Calculated properties

Task: estimate the DFT (r2SCAN) result for CoZnAs (P4/nmm, #129).
Answer: bulk modulus B 121 GPa

Q: What does DFT (r2SCAN) give for LiRuO2 (Pnnm, #58)?
A: The bulk modulus B is 212 GPa.

Task: estimate the DFT (r2SCAN) result for Pb2P2S6 (P2_1/c, #14).
Answer: bulk modulus B 34 GPa

Task: estimate the DFT (r2SCAN) result for Bi2O3 (Pbcn).
Answer: bulk modulus B 32 GPa
In the lab, Bi2O3 (alpha, monoclinic, P21/c) shows a bulk modulus of 85.4 GPa (powder, 300 K, high-pressure synchrotron XRD).

Task: estimate the DFT (r2SCAN) result for CaBiCuS3 (P2_1/m, #11).
Answer: bulk modulus B 58 GPa

Task: estimate the r2SCAN+rVV10 result for BaGeSiS4 (P2_1/m, #11).
Answer: bulk modulus B 30 GPa

Task: estimate the DFT (r2SCAN) result for Hf2TaVGe2 (Immm).
Answer: bulk modulus B 166 GPa

Q: What does DFT (r2SCAN) give for sillenite Bi12SiO20?
A: The bulk modulus B is 53 GPa.
When it is measured, the bulk modulus is 63 GPa (powder, synchrotron X-ray diffraction under pressure).

Task: estimate the DFT (r2SCAN) result for Bi3VO7 (P-1, #2).
Answer: bulk modulus B 36 GPa

Q: What does r2SCAN+rVV10 give for Cs2Nb3O5Cl7 (C2/c, #15)?
A: The bulk modulus B is 35 GPa.

Task: estimate the DFT (r2SCAN) result for Mn2FeB2 (Cmmm).
Answer: bulk modulus B 212 GPa

Q: What does DFT (r2SCAN) give for Ti2CuAu (P4mm, #99)?
A: The bulk modulus B is 152 GPa.

Q: What does DFT (r2SCAN) give for MnRuAs4 (P2/m, #10)?
A: The bulk modulus B is 99 GPa.

Q: What does r2SCAN+U give for K2Ni(NO3)4 (Cc, #9)?
A: The bulk modulus B is 21 GPa.

Q: What does r2SCAN+rVV10 give for Ba2PdSi (R3m, #160)?
A: The bulk modulus B is 18 GPa.

Q: What does DFT (r2SCAN) give for LaYPd4Sn2 (P-6m2, #187)?
A: The bulk modulus B is 103 GPa.

Q: What does DFT (r2SCAN) give for Nb3Zn3N (Fd-3m, #227)?
A: The bulk modulus B is 185 GPa.

Q: What does r2SCAN+rVV10 give for Sr2Sb2S5 (P2_1/c, #14)?
A: The bulk modulus B is 31 GPa.

Q: What does DFT (r2SCAN) give for BaRuTeO6 (P312, #149)?
A: The bulk modulus B is 98 GPa.

Task: estimate the DFT (r2SCAN) result for GdV6Sn6 (P6/mmm).
Answer: bulk modulus B 89 GPa

Task: estimate the r2SCAN+U result for Ba3CoSn2O9 (P-3m1, #164).
Answer: bulk modulus B 154 GPa

Q: What does r2SCAN+U give for Cu2AlCrO4 (P-3m1, #164)?
A: The bulk modulus B is 179 GPa.

Q: What does DFT (r2SCAN) give for Cu4Zn3Ga2 (R-3m, #166)?
A: The bulk modulus B is 113 GPa.

Task: estimate the r2SCAN+U result for BaTi3(BO3)4 (C2, #5).
Answer: bulk modulus B 149 GPa